First-principles data

[DFT-HSE06] Li₂InAlSe₄ (space group I4̄, no. 82) (remark: without LO-TO splitting): highest Γ-point phonon frequency = 362 1/cm
[PET-MAD-S 1.6 (machine-learned potential)] Ge₄SSeTe₂ (space group R3m, no. 160), pressurized to 6 GPa (remark: without LO-TO splitting): highest Γ-point phonon frequency = 243 1/cm
[DFT-PBEsol] AgGa3As2Se2 (space group P-4m2), +2.4% biaxial strain in the (110) plane: mean atomic volume = 24 Å^3/atom
[rMS-RPBEl] Pd₂Ga₃ (space group P3̄m1, no. 164): mean atomic volume = 16 Å^3/atom
[DFT-PBEsol] Cu₂SiS₂Te (space group Imm2, no. 44) (remark: doubtful): one-third of the trace of the high-frequency dielectric tensor = 10.63, static refractive index n(0) averaged over directions = 3.260
[PET-OMat-S (machine-learned potential)] TiW3CN3 (space group Pmm2): heat of formation = -0.7 eV atom⁻¹
[rVV10] tellurium hexafluoride (space group Im3̄m, no. 229), pressurized to 8 GPa: mean atomic volume = 14 Å^3/atom
[DFT-r2SCAN] K2SrTa2O7 (space group I4/mmm): mean atomic volume = 14 Å^3/atom; vs lab value: volume = 14.42 Å³/atom (diffraction)
[DFT-r2SCAN] SnPbS4 (space group I422): density = 5.407 g/cm3, mean nearest-neighbour (NN) spacing = 2.407 angstrom, mean bond length at the Pb site for 8-fold coordination = 3.068 angstrom, mean bond length at the Sn site for 8-fold coordination = 3.068 angstrom
[DFT-HSE06] CsK₃Cl₄ (space group Cmmm, no. 65): heat of formation = -2.1 eV atom⁻¹
[DFT-HSE06] SnGe₂ (space group Pnnm, no. 58): mean atomic volume = 23 Å^3/atom
[MACE-MPA-0 (machine-learned potential)] ZnSc₂HfO₆ (space group R3̄, no. 148): GH = 51.00 GPa, polycrystalline Young's modulus (Hill) = 132.9 GPa, c11 = 310.8 GPa, c12 = 108.9 GPa, c13 = 47.35 GPa, c33 = 119.8 GPa